1. Ba₂BiNbO₆ [P4/mmm], at a pressure of 8 GPa: PW91 density of electronic states g(E) within roughly 0.2 eV on either side of the Fermi level 0.122 states/eV per atom
2. TiVC₂ [Fd3̄m]: r2SCAN (remark: doubtful: it includes the strain energy of another functional's geometry) energy difference ΔE with respect to the R3̄m ordered configuration -0.305 meV/atom
3. Al2Cu [P4/mmm]: SCAN density of electronic states g(E) within roughly 0.2 eV on either side of the Fermi level 0.275 states/eV per atom, average band velocity magnitude at EF 10.76 10⁵ m/s
4. rock-salt SnS [Fm3̄m]: revTPSS V/N 24.3 Å3/atom; vs expt.: volume 24.39 Å³/atom (diffraction)
5. InGaAlSb₃ [P3m1]: PBEsol (remark: doubtful) C44 22.61 GPa, Poisson's ratio from the Hill-averaged bulk and shear moduli 0.296, theoretical Vickers hardness (Hv, empirical model) 3.473 GPa, polycrystalline longitudinal elastic wave velocity vl 3.912 km/s, aggregate shear-wave velocity VS 2.107 km/s, Debye temperature derived from elastic moduli 223.4 K
6. HfSnS₄, 2D sheet: PBEsol calculated band-gap energy 0.25 eV
7. Pd₆Ge₂Si [P6̄]: PBEsol density of electronic states g(E) within roughly 0.2 eV on either side of the Fermi level 0.210 states/eV per atom
8. ReSTe [P6̄m2]: PBE+D3(BJ) E_form -0.07 eV atom⁻¹
9. TaV₂W₃ [Cmmm]: SevenNet-l3i5 (machine-learned potential) E_form -0.11 eV atom⁻¹
10. ZnHg₃Se₄ [P4̄3m]: PBE bulk modulus K 46 GPa
11. IrNi₃Ge₂Si₂ [Pm], +4.5% biaxial (100) strain at constant perpendicular cell length: r2SCAN density of electronic states g(E) within roughly 0.2 eV on either side of the Fermi level 0.340 states/eV per atom
12. Cu₂MnPtS₄ [I4̄2m]: MACE-MPA-0 (machine-learned potential) bulk modulus K 69 GPa
13. Sr₂TiPbO₆ [Fm3̄m]: PBEsol (remark: without LO-TO splitting) highest-frequency Γ mode without LO–TO splitting 793 cm^-1
14. β-Si₃N₄: PBE harmonic average of the effective mass of holes over crystal directions 1.037 mₑ
15. Au₆CdZrSe₆ [R3], at a pressure of 6 GPa: HSEsol calculated smallest direct gap 0.467 eV
16. HfSnO₄ [Cmmm], -1% [001] uniaxial strain: PET-OMat-S (machine-learned potential) V/N 12.6 Å3/atom